When InAlN$_{2}$ (Cm) is calculated with DFT (PBEsol), the computed bandgap energy is 1.2 eV. Experiment gives Al0.5In0.5N (alloy, wurtzite, P63mc) an optical gap of 2.56 eV (film, sputtered on sapphire, degenerate n-type 10^20-10^21 cm-3, Burstein-Moss shifted). We ran revTPSS on Al2PBr (Pmn21) (remark: doubtful: it includes the strain energy of another functional's geometry) and found that its ΔH$_{f}$ is -0.3 eV per atom. When Pt (platinum) (I4/mmm) is calculated with DFT (PBE), the cell volume per atom is 16 A^3/atom. Measurements on Pt (Fm-3m) find a volume of 15.08 Å³/atom (diffraction). We ran HSE06@PBE on an isolated sheet of InGaSeTe (bilayer, 180° twist, Se on top of In) and found that its computed lowest direct bandgap is 0.775 eV. When ZrMoGe2Si2 (Amm2) is calculated with r²SCAN+SOC (remark: doubtful: it includes the strain energy of another functional's geometry), the ΔH$_{f}$ is -0.2 eV per atom. We ran PET-OMat-S (machine-learned potential) on CoPtAl$_{2}$ (P2$_{1}$) and found that its ΔH$_{f}$ is -0.7 eV per atom. When an isolated sheet of VSSe (bilayer, 180° twist, Se on top of V) is calculated with DFT-LDA, the computed bandgap energy is 0.0 eV. When an isolated sheet of InS (indium monosulfide) (180°-twisted bilayer, S-on-S stacking) is calculated with optB88-vdW, the computed bandgap energy is 1.4 eV.